{"formula": "Be8CoIrAl2", "sg": "P-4m2", "xc": "sX-LDA", "remark": "doubtful: the run may have ended in a false, metastable or unconverged electronic or spin state", "calculated band gap [eV]": 0.00}
{"formula": "orthorhombic Nb5Pb", "sg": "Cmmm", "xc": "HSEsol", "calculated band gap [eV]": 0.00}
{"formula": "BeMgO2", "sg": "I-42d", "xc": "PBEsol+U+SOC", "calculated band gap [eV]": 4.62}
{"formula": "rhombohedral Mg4HgSe5", "sg": "R-3m", "xc": "BLYP", "calculated band gap [eV]": 0.53}
{"formula": "monoclinic Si4CSn3", "sg": "Cm", "xc": "r2SCAN", "calculated band gap [eV]": 0.00}
{"formula": "hexagonal LaCuAl", "sg": "P-6m2", "xc": "PBEsol", "calculated band gap [eV]": 0.00}
{"formula": "Zn3PbHg2S6", "sg": "P1", "case": "on the lattice of Zn3CdHg2S6", "xc": "TASK", "calculated band gap [eV]": 1.88}
{"formula": "tetragonal Ti3HfCN3", "sg": "P4/mmm", "case": "+1.5% uniaxial strain along [110]", "xc": "r2SCAN", "calculated band gap [eV]": 0.00}
{"formula": "orthorhombic C4H10N2O4", "sg": "P212121", "case": "-1% biaxial strain in the (001) plane", "experiment": "unstrained C4H10N2O4 (P212121): optical gap = 5.1 eV (single crystal, UV-vis absorbance and diffuse reflectance edge)", "xc": "rVV10", "calculated band gap [eV]": 4.64}
{"formula": "orthorhombic Mn2Ni4PtPd", "sg": "Pmmm", "case": "+0.75% biaxial strain in the (001) plane", "xc": "HISS", "calculated band gap [eV]": 0.00}
{"formula": "orthorhombic YMnFeSi2", "sg": "F222", "case": "at 6 GPa", "xc": "LDA", "calculated band gap [eV]": 0.00}
{"formula": "monoclinic Ca2HgO2Cl2", "sg": "C2/m", "xc": "DD-RSH-CAM", "calculated band gap [eV]": 6.21}
{"formula": "orthorhombic Al5Sb3Se3", "sg": "Pmm2", "case": "+0.8% uniaxial strain along [010]", "xc": "r2SCAN+D4", "calculated band gap [eV]": 1.16}
{"formula": "orthorhombic Ag3AsS4 (silver thioarsenate)", "sg": "Pmn21", "case": "+6.75% shear strain between [100] and [010]", "xc": "HSE06", "calculated band gap [eV]": 1.68}
{"formula": "MgCu2SiSe4", "sg": "Pmn21", "case": "+1% uniaxial strain along [010]", "xc": "MN12-SX", "calculated band gap [eV]": 2.22}
{"formula": "monoclinic Ag2Cu2AlInGa2Se4Te4", "sg": "C2", "case": "+2% biaxial strain in the (100) plane", "xc": "TPSSh", "calculated band gap [eV]": 0.94}